Computed values

With PBEsol, we obtain for Sc2C in P-3m1 a volume of 17.5 Å³ per atom.
With r2SCAN, we obtain for tetragonal neptunium in P4/nmm, #129 a volume of 18.1 Å³ per atom. Measurements on Np (Pnma) find a volume of 19.22 Å³/atom (diffraction).
With HSE06, we obtain for tetragonal Zr4GaB in P4/mcc, #124 (remark: doubtful: it includes the strain energy of another functional's geometry) a formation energy of -0.41 eV per atom.
With HSE06+D3, we obtain for cubic Rn in Im-3m, #229 (at 3 GPa) a calculated smallest direct gap of 5.733 eV.
Calculations on tetragonal CaSb2O4 in I4/mmm, #139 with TASK yield a calculated band gap of 2.30 eV.
Calculations on cubic MgMnAu2 in Fm-3m, #225 with HSE06 (remark: doubtful: it includes the strain energy of another functional's geometry) yield a formation energy of -0.46 eV per atom.
Calculations on Ba2SbTaO6 in C2/m with MS2 (remark: doubtful) yield an electron effective mass of 0.48 electron masses.
Calculations on monoclinic YLiGa in C2/m, #12 with AM05 yield a density of states within about 0.2 eV of the Fermi level of 0.559 states/eV per atom.
Calculations on tetragonal Ti2WP2 in P4/mbm, #127 with PBEsol yield a bulk modulus of 199 GPa.
With HSE06, we obtain for orthorhombic scandium niobate in Cmmm, #65 (uniaxial strain ∥ [100]: +1.6%) an electron effective mass of 0.83 electron masses.
With PBEsol, we obtain for rhombohedral SrPdP2O6 in R3, #146 an electron effective mass of 0.65 electron masses.
With PBEsol, we obtain for hexagonal Ti5W in P6/mmm, #191 a volume of 16.1 Å³ per atom.
With PBEsol, we obtain for Ti4CdSiC2 in P-6m2 a density of states within about 0.2 eV of the Fermi level of 0.451 states/eV per atom, a shear modulus (Hill average) of 93.46 GPa, a Young's modulus (Hill average) of 231.7 GPa, an elastic constant C11 of 296.1 GPa, an elastic constant C12 of 82.73 GPa and an elastic constant C13 of 76.00 GPa.
Calculations on rhombohedral Ta3Ru4Zn in R-3m, #166 with r2SCAN yield an elastic constant C33 of 417.6 GPa, an elastic constant C44 of 101.0 GPa, a Poisson's ratio (Hill average) of 0.315, a longitudinal speed of sound in a polycrystal of 5.389 km/s, a transverse speed of sound in a polycrystal of 2.801 km/s and an elastic Debye temperature of 377.8 K.
Calculations on monoclinic Y4AsC2Se in P2/m, #10 with PET-MAD-S 1.6 (machine-learned potential) (remark: without LO-TO splitting) yield a highest zone-center phonon of 446 cm⁻¹.
Calculations on tetragonal silver bismuth telluride in P4/mmm, #123 with PET-OMAD-S (machine-learned potential) yield a formation energy of -0.04 eV per atom.